Task: estimate the MS-PBEl result for Ta4V2C3N3 in P3m1.
Answer: formation energy per atom -0.6 eV per atom

Q: What does DFT-HSE06 give for rhombohedral MoLu6O12?
A: The mass per unit volume is 9.050 g/cm³, the mean nearest-neighbour distance is 2.065 Å, the lattice parameter a is 9.631 Å, the c is 9.168 Å and the Mo-site bond length averaged over the 6 nearest neighbours is 1.920 Å.
As measured, MoLu6O12 (R-3) has a = 9.594, c = 9.127 Å (powder X-ray diffraction).

Task: estimate the HSE12s result for Al4Fe in I4/m.
Answer: density of states within about 0.2 eV of the Fermi energy 0.329 states/eV per atom

Task: estimate the MS-B86bl result for Mo3Sb in Pm-3n.
Answer: density of states within about 0.2 eV of the Fermi energy 0.682 states/eV per atom

Task: estimate the r²SCAN+D4 result for B4P3Bi in I-42m.
Answer: direction-averaged hole mass mh (harmonic mean) 0.257 m_e

Q: What does r²SCAN+D3(BJ) give for C40H60N2O6 in P-1 (at 4 GPa) (remark: doubtful: the cell isn't fully relaxed)?
A: The calculated smallest valence-to-conduction band gap at the same k-point is 1.249 eV.
When C40H60N2O6 (P-1) is measured, the optical gap is 1.91 eV (film, optical absorption).

Q: What does DFT-PBEsol give for BiLaO4 in C2/c (under uniaxial strain of +1% in the [010] direction)?
A: The mean atomic volume is 15 A^3/atom.

Task: estimate the DFT-HSE06 result for WV2Si6 in C222.
Answer: θD from elastic constants 729.7 K